DFT results

r²SCAN gives the (01-12) surface of Ni2In3 (P-3m1) (no spin) a work function Φ of 4.56 eV.
r²SCAN gives K₂Ti₄O₉ (C2/m, no. 12) a κph,a (300 K, r2SCAN BTE) of 1.20 W/(m K), a lattice thermal conductivity along the b axis at 300 K (BTE, r2SCAN) of 4.17 W/(m K), a lattice thermal conductivity along [001] at 300 K obtained by solving the BTE with r2SCAN force constants of 2.22 W/(m K), a phonon mean free path at 50% cumulative lattice thermal conductivity at 300 K (BTE, r2SCAN) of 6.4 nm, an isotopically pure average lattice thermal conductivity at 300 K (r2SCAN, BTE) of 2.51 W/(m K) and a Γ_4ph/Γ_total of heat-carrying phonons at 300 K (r2SCAN, BTE) of 10.4 %.
vdW-DF3-opt2 predicts that SbTe2 (P-3m1) has a mean atomic volume of 31.7 Å³ per atom.
r²SCAN predicts that HfMoN2 (Pnma) has a phonon mean free path at 50% cumulative lattice thermal conductivity at 300 K (BTE, r2SCAN) of 47.8 nm and a Γ_4ph/Γ_total of heat-carrying phonons at 300 K (r2SCAN, BTE) of 2.7 %.
r²SCAN gives Li3BN2 (P42/mnm) a heat of formation of -0.96 eV/atom. In experiments on it, the formation enthalpy is -534 kJ/mol (give or take 0.029).
Meep, on r2SCAN gives Th₄ZnGa₃ (Imm2, no. 44) a dense-line contrast of the mask of 94.2 % and a best focus (BF) difference between two pitches on the photomask of 7.5 nm.
Boltzmann equation in r2SCAN+rVV10 gives Cs2Zn3SnP4 (Cm) an off-diagonal share of the lattice thermal conductivity at 300 K from r2SCAN Boltzmann transport of 6.00 %, a lattice thermal conductivity anisotropy κ_max/κ_min at 300 K (dispersion-corrected r2SCAN) of 2.42, a lowest directional κL at 300 K (r2SCAN+vdW) of 1.16 W/(m K), a r2SCAN+vdW average phonon linewidth-to-frequency ratio at 300 K of 2.4 % and a direction-averaged lattice contribution to the thermal conductivity at 300 K from Boltzmann transport theory at the r2SCAN level of 2.01 W/(m K).
GGA-PBEsol predicts that Dy₂Hg₃Sn₃ (Pmmm, no. 47) has a phonon-limited electrical resistivity at 300 K in the lowest-resistivity direction of 21.23 micro-ohm cm, a ρ_max/ρ_min over crystal directions of 1.10, a phonon-limited electrical resistivity at 77 K from the Ziman formula of 4.88 micro-ohm cm, a phonon-limited (1/ρ)(dρ/dT) at T = 300 K of 0.341 % per K, an electron momentum relaxation time at 300 K (Drude model) of 7.1 fs and a PBEsol plasma energy of 5.59 eV.
r²SCAN predicts that YCr(BO₃)₂ (R3̄, no. 148) has a phonon mean free path at 50% cumulative lattice thermal conductivity at 300 K (BTE, r2SCAN) of 61.3 nm and a Γ_4ph/Γ_total of heat-carrying phonons at 300 K (r2SCAN, BTE) of 4.0 %.
Boltzmann equation in r2SCAN gives Cd₄ZnSe₅ (I4̄, no. 82) (temperature: 300) an average κL (r2SCAN, 300 K) of 5.33 W/(m K), a r2SCAN BTE phonon thermal conductivity κph in the direction of poorest heat conduction at 300 K of 4.82 W/(m K), an anisotropy factor κ_lat(max)/κ_lat(min) at T = 300 K from the BTE with the r2SCAN meta-GGA of 1.16, a mean relative spectral width of the phonon modes at 300 K from Boltzmann transport theory at the r²SCAN level of 2.41 % and an off-diagonal share of the lattice thermal conductivity at 300 K from r2SCAN Boltzmann transport of 2.42 %.
strained cells' stresses (r2SCAN) gives pyrite-type CdS₂ (temperature: 900, bands: hse06, carriers: electrons, doping: 19) a P-wave modulus M as provided to AMSET of 102 GPa.
Boltzmann equation in r2SCAN, with Mg's mass set to 112.5 gives Mg₂VN₃ (Cmc2₁, no. 36) (temperature: 300, mass of: Mg, mass: 112.5) a relative coherence contribution to the lattice thermal conductivity at 300 K (BTE, r2SCAN, one element's mass changed) of 0.93 %, a relative weight of four-phonon processes in the scattering of heat-conducting phonons at 300 K after changing the mass of one atomic species (r2SCAN Boltzmann transport) of 3.4 %, a phonon mean free path at 50% cumulative lattice thermal conductivity at 300 K (BTE, r2SCAN, one element's mass changed) of 168.3 nm, a BTE-calculated LTC along the a axis at 300 K using r2SCAN with one element assigned a different mass of 17.04 W/(m K), a r2SCAN lattice thermal conductivity κ_lat in the b direction at 300 K from the Boltzmann transport equation with one element's mass altered of 19.09 W/(m K) and a κL along c at 300 K (r2SCAN BTE, mass of one atomic species changed) of 19.47 W/(m K).
r2SCAN with the coupling to phonons predicts that ScTi₂N₂ (C2/m, no. 12) (spin-orbit: if heavy) has a Sommerfeld coefficient γ (r2SCAN, SOC-corrected where applicable) of 8.18 mJ/(mol K²).
GGA-PBEsol gives Sc₂NS (P6₃/mmc, no. 194) a ρ(300 K) for 8 nm × 8 nm wire of 22.8 micro-ohm cm.
r2SCAN+U, harmonic gives CuNbO₃ (R3c, no. 161) a lowest optical phonon frequency at Γ from r2SCAN+U (negative if imaginary) of 71 cm⁻¹, a max. phonon frequency at q = 0 (r2SCAN+U, without NAC) of 840 cm⁻¹, a min ωph(q) over cell-doubling q (r2SCAN+U, < 0 if imaginary) of 46 cm⁻¹, a r2SCAN+U most negative phonon frequency (0 if no imaginary modes) of 0 cm⁻¹, an upper limit of the r²SCAN+U phonon spectrum of 840 cm⁻¹ and an average phonon frequency (r2SCAN+U) of 310 cm⁻¹.
HSEsol gives MgCoF₆ (R3̄, no. 148) a calculated band gap of 3.09 eV.
r²SCAN gives Y₆C₃Te₂ (C2/m, no. 12) a theoretical density of 5.30 g/cm³, a decomposition energy ΔEd (compound minus competing phases) of -9 meV atom⁻¹, an energy of cohesion of 5.65 eV/atom and a D(EF) of 0.30 per eV per atom.
rev-vdW-DF2 gives Na₂Cd₂TeO₆ (C2/m, no. 12) a theoretical density of 5.39 g/cm³ and a decomposition energy ΔEd (compound minus competing phases) of 22 meV atom⁻¹.
r2SCAN+rVV10 gives a CaIn₂Sb₂(0001) slab (P6₃/mmc, no. 194) a surface energy γ of 0.76 J/m2.
r²SCAN gives CaHgZn2O4 (I-42m) a heat of formation of -1.61 eV/atom.
r²SCAN predicts that a cubic PbHfO₃(100) slab (Pm3̄m, no. 221) has an ionization potential (IP) of 5.48 eV.
r²SCAN predicts that HfTiN₂ (P4/mmm, no. 123) has a theoretical density of 9.90 g/cm³, a decomposition energy ΔEd (compound minus competing phases) of 46 meV atom⁻¹, an energy of cohesion of 7.07 eV/atom and a D(EF) of 0.40 per eV per atom.
QSGW gives InSe (I4/mmm, no. 139) a QSGW direct band gap of 1.69 eV. As measured, InSe (rhombohedral, R3m) has a smallest direct gap of 1.35 eV.
r²SCAN gives Ba3In (P63/m) a mean atomic volume of 48.5 Å³ per atom.